{"formula": "trigonal NaLiSO4", "sg": "P31c", "xc": "r2SCAN", "ω_max(Γ) without LO-TO splitting [1/cm]": 1231}
{"formula": "tetragonal NaFeSe2", "sg": "I-42d", "xc": "r²SCAN+rVV10", "effective hole mass mh* along the direction of largest mass [mₑ]": 7.95, "VB1–VB2 splitting at the VBM [eV]": 0.48, "minimum energy separation to the next conduction band for states near the CBM [eV]": 0.12, "minimum VB1–VB2 splitting over states near the VBM [eV]": 0.35}
{"formula": "RbLuO2", "sg": "R-3m", "xc": "r2SCAN", "atomic volume [Å^3/atom]": 16, "measured": "volume = 15.98 Å³/atom (diffraction)"}
{"formula": "RbAg2CuTe2", "sg": "C2/m", "xc": "HSE06", "calculated direct band gap [eV]": 1.13}
{"formula": "orthorhombic BaSiO3", "sg": "Cmc2_1", "xc": "r²SCAN, of the electrons alone, at long wavelengths", "optical refractive index": 1.687, "optical anisotropy Δn": 0.014, "measured": "BaSiO3 (P212121): refractive index = 1.67"}
{"formula": "tetragonal NaBe2As2", "sg": "I4/mmm", "xc": "PBEsol", "mass density [g/cm³]": 3.73, "DOS at EF [per eV per atom]": 0.16}
{"formula": "LiBi", "sg": "P4/mmm", "xc": "r2SCAN", "net spin moment [Bohr magnetons per atom]": 0.0}
{"formula": "orthorhombic Li3Pt2Bi2", "sg": "Pmn2_1", "xc": "r²SCAN+rVV10", "solar absorptance of a flat surface [%]": 37, "intermediate-to-maximum principal plasma frequency ratio": 0.93}
{"formula": "rhombohedral Cs2MoAs2", "sg": "R-3", "xc": "r²SCAN, for the best-conducting or the mean polarisation", "remark": "above a zero of ε1 at 0.62 eV that is too damped to count", "Epl of the lowest plasmon mode (best-conducting or average polarization) [eV]": 7.86}
{"formula": "hexagonal ScZrAl", "sg": "P6_3/mmc", "xc": "r2SCAN", "atomic volume [Å^3/atom]": 21}
{"formula": "cotunnite-type SrCl2", "xc": "r²SCAN+rVV10", "atomic volume [Å^3/atom]": 25, "measured": "SrCl2 (Fm-3m): volume = 28.30 Å³/atom (diffraction)"}
{"formula": "cubic ordered Sn0.5Si0.5", "sg": "F-43m", "xc": "r²SCAN+rVV10", "net spin moment [Bohr magnetons per atom]": 0.0}
{"formula": "NaSrAg2P2", "sg": "P-3m1", "xc": "r2SCAN", "ΔEf [eV/atom]": -0.6}
{"formula": "hexagonal CsZnSb", "sg": "P6_3/mmc", "case": "element: Zn", "xc": "r²SCAN+rVV10", "electric field gradient Vzz at the Zn site [10²¹ V/m²]": 11.32, "Zn quadrupolar asymmetry parameter ηQ": 0.00, "⁶⁷Zn quadrupolar coupling constant (CQ) [MHz]": 33.39, "highest zero-field nuclear quadrupole resonance (NQR) frequency of Zn-67 [MHz]": 10.02}
{"formula": "cubic K2Pb2O3", "sg": "I2_13", "xc": "r²SCAN, static, by perturbation theory", "powder average of the second-order non-linear coefficient d at zero frequency [pm/V]": 0.66, "largest zero-frequency second-harmonic coefficient d for co-polarized fields [pm/V]": 0.90}
{"formula": "Ca4OI6", "sg": "P63mc", "xc": "r2SCAN", "ΔEf [eV/atom]": -2.0}